We ran vdW-DF-cx on zircon-type ScPO4 (I41/amd) (remark: without LO-TO splitting) and found that its highest-frequency Γ mode without LO–TO splitting is 1056 cm-1. When zinc blende ZnSe is calculated with HSE06 (remark: without LO-TO splitting), the highest-frequency Γ mode without LO–TO splitting is 202 cm-1. As measured, it has a highest zone-centre phonon of 207 cm⁻¹ (zincblende, Raman scattering).